Computed values

- Cu2GeS2Se in No. 44: PET-OMAD-S (machine-learned potential) (remark: without LO-TO splitting) top zone-centre optical mode 371 cm^-1
- Cu2Pb3Se2Te3 in No. 160: r2SCAN (remark: without LO-TO splitting) top zone-centre optical mode 142 cm^-1
- ScAlN2 in R3m: PET-OMAD-S (machine-learned potential) (remark: without LO-TO splitting) top zone-centre optical mode 690 cm^-1
- V3Mo2 in No. 166: PBEsol (remark: without LO-TO splitting) top zone-centre optical mode 277 cm^-1
- SrAg5 in F-43m, at 1 GPa: HSE06 (remark: without LO-TO splitting) top zone-centre optical mode 208 cm^-1
- MoMn2Al in No. 225, under biaxial strain of -4.5% in the (001) plane: PBEsol (remark: without LO-TO splitting) top zone-centre optical mode 401 cm^-1
- Ti4PAsBiSb in No. 10, under biaxial strain of +1.5% in the (001) plane: r2SCAN (remark: without LO-TO splitting) top zone-centre optical mode 426 cm^-1
- Ca2Pb in No. 225: PET-OMat-S (machine-learned potential) (remark: without LO-TO splitting) top zone-centre optical mode 155 cm^-1
- HfV2O4 in No. 74: HSE06 (remark: without LO-TO splitting) top zone-centre optical mode 700 cm^-1
- WRu3Si2 in No. 123: PET-OMat-S (machine-learned potential) (remark: without LO-TO splitting) top zone-centre optical mode 410 cm^-1
- Cd5SSeTe3 in No. 160, uniaxial strain ε = -1.6% along [0001]: PET-OMAD-S (machine-learned potential) (remark: without LO-TO splitting) top zone-centre optical mode 271 cm^-1
- Ta2HfMoP4 in No. 25: MACE-MPA-0 (machine-learned potential) (remark: without LO-TO splitting) top zone-centre optical mode 261 cm^-1
- wurtzite MgTe, uniaxial strain ε = -2% along [11-20]: r2SCAN (remark: without LO-TO splitting) top zone-centre optical mode 268 cm^-1
- KBrCl2 in No. 166: r2SCAN (remark: without LO-TO splitting) top zone-centre optical mode 274 cm^-1
- InAsS4 in No. 82: r2SCAN+D4 (remark: without LO-TO splitting) top zone-centre optical mode 412 cm^-1
- PtAl4 in No. 166, at the lattice parameters of NiAl4: PBEsol (remark: without LO-TO splitting) top zone-centre optical mode 399 cm^-1
- Hg7S2Se3Te2 in R3m: Stillinger-Weber (force field) (remark: without LO-TO splitting) top zone-centre optical mode 330 cm^-1
- LiSn2Br5 in No. 2, at the lattice parameters of LiSn2Cl5: SevenNet-0 (machine-learned potential) (remark: without LO-TO splitting) top zone-centre optical mode 314 cm^-1
- PbSnTe2 in No. 160, uniaxial strain ε = -2.4% along [1-100]: PBEsol (remark: without LO-TO splitting) top zone-centre optical mode 130 cm^-1 [measured: unstrained Pb0.5Sn0.5Te (alloy, cubic rocksalt, Fm-3m): highest zone-centre phonon 29.04 cm⁻¹ (5 K, inelastic neutron scattering)]
- KHBr2 in No. 140: r2SCAN (remark: without LO-TO splitting) top zone-centre optical mode 865 cm^-1
- Y6C3Se2S in No. 12: MACE-MPA-0 (machine-learned potential) (remark: without LO-TO splitting) top zone-centre optical mode 410 cm^-1
- TaZrN2 in No. 189: PET-OMAD-S (machine-learned potential) (remark: without LO-TO splitting) top zone-centre optical mode 609 cm^-1
- LuCN2F in Cmcm: LDA (remark: without LO-TO splitting) top zone-centre optical mode 2131 cm^-1
- CuHfN2 in No. 141: PET-OMat-S (machine-learned potential) (remark: without LO-TO splitting) top zone-centre optical mode 616 cm^-1
- Hg3PtSn8 in Pm-3m, on the lattice of Zn3PtSn8: PBEsol (remark: without LO-TO splitting) top zone-centre optical mode 163 cm^-1
- TeCl3 in Cm, at 2 GPa: rVV10 (remark: without LO-TO splitting) top zone-centre optical mode 298 cm^-1
- α-AgGaO2 in No. 166, uniaxial strain ε = +2% along [11-20]: PBEsol (remark: without LO-TO splitting) top zone-centre optical mode 649 cm^-1 [measured: unstrained AgGaO2 (3-layer polytype, R-3m): highest zone-centre phonon 674 cm⁻¹ (powder, Raman)]
- CaZrF6 in No. 148: PBEsol (remark: without LO-TO splitting) top zone-centre optical mode 621 cm^-1 [measured: CaZrF6 (Fm-3m): highest zone-centre phonon 637 cm⁻¹ (powder, 295 K, micro-Raman)]
- chalcopyrite ZnSiP2 in I-42d, -3% uniaxial strain along [110]: PBEsol (remark: without LO-TO splitting) top zone-centre optical mode 493 cm^-1 [measured: unstrained ZnSiP2 (I-42d): highest zone-centre phonon 494 cm⁻¹ (optical phonon spectroscopy)]
- As4Se3Te3 in No. 8, ε_biax = -3% in the (100) plane, all other strains zero: r2SCAN+D3(BJ) (remark: without LO-TO splitting) top zone-centre optical mode 245 cm^-1
- SOBr2 in No. 11: HSE06+D3(BJ) (remark: without LO-TO splitting) top zone-centre optical mode 1255 cm^-1
- Cd4S2SeTe in No. 160, uniaxial strain ε = +0.75% along [1-100]: PET-OMAD-S (machine-learned potential) (remark: without LO-TO splitting) top zone-centre optical mode 286 cm^-1